## rhombohedral LaScIn$_{2}$O$_{6}$ in R$\bar{3}$, No. 148, under uniaxial strain of +0.8% in the [11$\bar{2}$0] direction
GGA-PBEsol results
ε$_{s}$: 16.5

## scheelite-type YVO4 in I41/a, -2% biaxial strain in the (100) plane
r²SCAN results
ε$_{s}$: 15.4
expt.: unstrained YVO4 (I41/amd): static permittivity = 11.03 (polycrystal, microwave TE01δ resonator)